{"compound": "cubic lanthanum iron oxide", "method": "RPA@r2SCAN", "formation energy per atom [eV/atom]": -2.60, "expt.": "LaFeO3 (Pnma): formation enthalpy -1374 kJ/mol (298 K)"}
{"compound": "Sc₃TiZn₄", "space_group": "P4/mmm, no. 123", "method": "hybrid DFT (HSE06)", "remark": "doubtful: it includes the strain energy of another functional's geometry", "formation energy per atom [eV/atom]": -0.32}